Computed values

Formula & Symmetry & System & Method & Remark & Calculated band gap E$_g$ [eV] & experiment \\
\hline
CuAl3 & C2/m & - & LDA & - & 0.0 & - \\
ZrGeO4 & Cmmm & +1.5% biaxial strain in the (001) plane & HSE06 & - & 3.0 & - \\
BaFrF$_3$ & Pm$\bar{3}$m & - & DD-r2SCANH & - & 9.8 & - \\
Fe$_2$ErSi$_2$ & I4/mmm & +2% equibiaxial strain in (001) & PBEsol+SOC & - & 0.0 & - \\
GaAsO$_4$ & I$\bar{4}$ & - & HISS & - & 6.5 & - \\
Rb4KH5 & R-3m & - & HSE06 & - & 4.0 & - \\
AgVZr & P4/nmm & 5 GPa & HSE06 & - & 0.0 & - \\
Au$_4$ZrHfMg$_2$ & P4/mmm & in the unit cell of Mg$_2$HfZrRh$_4$ & HSE06 & - & 0.0 & - \\
ScGe2SbS5 & Cm & - & HSE06 & - & 1.7 & - \\
BiO$_2$ & C2/c & uniaxially strained by +3% along [001] & HSE06 & - & 2.2 & unstrained BiO2 (C2/c): band gap = 2.0 eV (powder) \\
Mg$_2$GeO$_4$ & Imma & 8 GPa & SCAN0 & - & 6.2 & Mg2GeO4 (spinel, Fd-3m): optical gap = 5.1 eV (film, spectroscopic ellipsometry) \\
PbGa2S2Se2 & Cccm & - & HSE12 & - & 3.2 & - \\
RhW$_2$ & Fd$\bar{3}$m & in the unit cell of Cr$_2$Rh & rev-vdW-DF2 & - & 0.0 & - \\
half-Heusler IrTiSb & - & - & DSH & - & 1.6 & optical gap = 2.4 eV (diffuse reflectance) \\
InAlF$_4$ & C2/c & - & HSE06 & - & 3.2 & - \\
Cs2SCl4IBr & I4mm & - & HSE06 & - & 2.1 & - \\
TaCuAl & Imma & - & r2SCAN & - & 0.0 & - \\
CdMgSSe & Pmm2 & +0.8% equibiaxial strain in (010) & BLYP+D3 & - & 1.8 & - \\
La$_2$O$_3$ & Pnma & - & HSE06 & - & 3.9 & La2O3 (P-3m1): band gap = 5.4 eV (single crystal, optical absorption edge) \\
Pb$_2$SrCs$_2$Se$_4$ & C2/m & - & DD-RSH-CAM & - & 2.1 & - \\
RuTeF & P3m1 & - & PBEsol+DMFT & - & 0.0 & - \\
SnSe & P6$_3$mc & in the unit cell of GeSe & HSE12 & - & 0.0 & unstrained SnSe (Pnma): band gap = 0.9 eV (approximate) \\
V$_5$Zr & P2/m & - & PBEsol & - & 0.0 & - \\
Zn$_3$N$_2$ & C2/m & - & HSE06 & doubtful & 0.3 & Zn3N2 (Ia-3): optical gap = 1.52 eV (film, direct transition assumed, optical absorption) \\